First-principles data

layered perovskite strontium pyroniobate (Cmc2_1, orthorhombic), under biaxial strain of -1.5% in the (100) plane by DFT (r2SCAN) -> volume 13.6 Å³/atom; vs observed: unstrained Sr2Nb2O7 (Cmc21): volume = 13.58 Å³/atom (diffraction)
monoclinic hafnium dioxide, under biaxial strain of +0.75% in the (001) plane by HSE06@PBE -> computed band gap 5.88 eV; vs observed: unstrained HfO2 (monoclinic, P21/c): band gap = 5.7 eV
rhombohedral Zr2Hf2CN2 (R3m, rhombohedral) by rSCAN (remark: doubtful: it includes the strain energy of another functional's geometry) -> energy of formation -1.45 eV/atom
monoclinic AlMn2Sb (P2_1, monoclinic), under biaxial strain of -0.8% in the (100) plane by DFT (PBE) -> net moment 1.04 μB/atom